DFT (PBEsol) predicts that Cu₂Eu₂GeSi [P6̄m2] has an aggregate shear-wave velocity VS of 2.290 km s⁻¹ and a θD^el of 279.0 K.
rev-vdW-DF2 predicts that wurtzite InSb [P63mc] (remark: without LO-TO splitting) has a highest phonon wavenumber at q = 0 (without LO–TO splitting) of 169 cm^-1. Measurements on InSb (zinc blende, F-43m) find a highest zone-centre phonon of 180 cm⁻¹ (Raman spectroscopy).
PET-MAD-S 1.6 (machine-learned potential) gives F₅K₄Rb [C2/m] a mean atomic volume of 20 Å3/atom.
r2SCAN meta-GGA predicts that MgLa2Al [Fm-3m] has a second-order elastic constant C44 of 42.32 GPa, a polycrystalline Poisson's ratio ν (Hill average) of 0.239, a longitudinal wave velocity of the polycrystalline aggregate of 4.056 km s⁻¹, an aggregate shear-wave velocity VS of 2.374 km s⁻¹ and a θD^el of 254.5 K.